{"compound": "Ag2F", "space_group": "P-3m1, trigonal", "system": "(10-10) slab, 10.0 Å thick film", "method": "DFT-LDA", "work function φ [eV]": 5.23}
{"compound": "RuPd2NiGe2", "space_group": "P-4m2", "system": "(001) surface, 6.5 Å film", "method": "DFT (PBEsol)", "work function φ [eV]": 4.76}
{"compound": "VFeSb", "space_group": "F-43m", "system": "(110) surface, 6.1 Å film", "method": "DFT (PBEsol)", "remark": "doubtful", "work function φ [eV]": 4.44}
{"compound": "Pt2Mo-type VNi2", "space_group": "Immm", "system": "(010) surface, 3.5 Å film", "method": "DFT-LDA", "work function φ [eV]": 4.82}
{"compound": "FeSe", "space_group": "P4/nmm", "system": "sheet, 3 layers", "method": "r2SCAN meta-GGA", "remark": "doubtful", "work function φ [eV]": 4.46, "measured": "FeSe (P4/nmm): work function = 5.05 eV (on the (001) face, by laser photoemission, on a cleaved crystal)"}
{"compound": "IrTe2", "space_group": "C2/m, monoclinic", "system": "(100) slab, 10.0 Å thick film", "method": "DFT (PBE)", "work function φ [eV]": 4.67, "measured": "IrTe2 (P-3m1): work function = 5.3 eV (single crystal, (001) face, 298 K, photoemission secondary-electron edge)"}
{"compound": "BaAl4", "system": "(100) film, about 9 Å thick, with In for the outermost Al", "method": "DFT (PBE)", "work function φ [eV]": 3.74}
{"compound": "PdNiAl3", "space_group": "P3m1, trigonal", "system": "(11-20) slab, 8.1 Å thick film", "method": "revPBE", "work function φ [eV]": 4.54}
{"compound": "CeSn3", "system": "film, in (111) orientation,, roughly 8 angstroms thick", "method": "DFT (PBEsol)", "work function φ [eV]": 3.95}
{"compound": "NbSSe", "system": "neutral S vacancy in a sheet, 36-atom cell", "method": "DFT (PBEsol)", "remark": "doubtful", "work function φ [eV]": 5.44}
{"compound": "ScCoSn", "space_group": "Fmmm", "system": "(110) surface, 9.1 Å film", "method": "DFT (PBEsol)", "work function φ [eV]": 3.56}
{"compound": "ordered In0.75Ga0.25Te", "space_group": "P-1, triclinic", "system": "(010) slab, 13.9 Å thick film", "method": "DFT (PBEsol)", "work function φ [eV]": 4.07}
{"compound": "MgAl2", "space_group": "Cmmm, orthorhombic", "system": "(010) slab, 12.6 Å thick film", "method": "r2SCAN meta-GGA", "work function φ [eV]": 3.88}
{"compound": "NbWS4", "space_group": "Pm, monoclinic", "system": "two-dimensional (2D) nanosheet, 1 monolayer", "method": "PBE+D3(BJ)", "work function φ [eV]": 5.88}
{"compound": "PtTe", "space_group": "R-3m", "system": "sheet, 2 layers", "method": "r²SCAN+rVV10", "work function φ [eV]": 4.78}
{"compound": "HfPdSi", "system": "(001) film, about 11 Å thick", "method": "DFT-LDA", "work function φ [eV]": 3.82}
{"compound": "orthorhombic PdSi", "system": "(010) slab, 5.2 Å thick film", "method": "revPBE", "work function φ [eV]": 4.43}
{"compound": "2H-TaS2", "system": "two-dimensional (2D) nanosheet, 4-layer", "method": "WC", "work function φ [eV]": 6.01, "measured": "TaS2 (P63/mmc): work function = 5.6 eV"}
{"compound": "PdSeS", "space_group": "P21/c, monoclinic", "system": "(001) slab, 8.5 Å thick film", "method": "DFT (PBEsol)", "work function φ [eV]": 4.90}
{"compound": "TaTi2Se6", "system": "phosphorus-on-selenium substitution (next to 3 Ti) in a sheet, with 16.7% phosphorus", "method": "DFT (PBEsol)", "work function φ [eV]": 5.26}
{"compound": "Rb2SbCl6", "system": "film, in (111) orientation,, roughly 12 Å in thickness, outermost Rb sites occupied by Cs", "method": "r²SCAN+D3(BJ)", "work function φ [eV]": 5.08}
{"compound": "CdMnTe2", "space_group": "P-3m1, trigonal", "system": "(11-20) slab, 6.4 Å thick film", "method": "DFT (PBE)", "work function φ [eV]": 4.88}
{"compound": "ZrTe2", "space_group": "P-3m1, trigonal", "system": "two-dimensional (2D) nanosheet, 4-layer", "method": "r2SCAN meta-GGA", "work function φ [eV]": 5.00}
{"compound": "MnP-type CrP", "system": "(001) slab, 5.9 Å thick film", "method": "DFT-LDA", "remark": "doubtful", "work function φ [eV]": 4.93}
{"compound": "dhcp Pd", "space_group": "P63/mmc, hexagonal", "system": "(10-10) slab, 7.1 Å thick film", "method": "rSCAN", "work function φ [eV]": 5.27, "measured": "Pd (Fm-3m): work function = 5.1 eV (clean surface in vacuum)"}
{"compound": "TaC", "system": "film, in (11-20) orientation,, roughly 8 Å in thickness, outermost Ta sites occupied by V", "method": "AM05", "work function φ [eV]": 3.58}
{"compound": "Sr", "system": "film, in (10-10) orientation,, roughly 7 Å in thickness, outermost Sr sites occupied by Ba", "method": "DFT (PBEsol)", "work function φ [eV]": 2.42}
{"compound": "CuCoAl2", "space_group": "P4/mmm, tetragonal", "system": "(110) slab, 6.0 Å thick film", "method": "DFT-LDA", "work function φ [eV]": 4.94}
{"compound": "AgCuNiSn", "space_group": "F-43m, cubic", "system": "(110) slab, 6.7 Å thick film", "method": "DFT (PBE)", "work function φ [eV]": 4.57}
{"compound": "AlNbTe4", "space_group": "P2/m, monoclinic", "system": "two-dimensional (2D) nanosheet, 1 monolayer", "method": "DFT-LDA", "work function φ [eV]": 5.16}
{"compound": "orthorhombic WTe2", "system": "two-dimensional (2D) nanosheet, 1 monolayer", "method": "DFT (PBE)", "work function φ [eV]": 4.25, "measured": "WTe2 (Pmn21): work function = 4.9 eV ((001) face, laser ARPES)"}
{"compound": "VF4", "system": "scandium-on-vanadium substitution in a sheet, 1 out of 4", "method": "DFT-LDA", "work function φ [eV]": 7.88}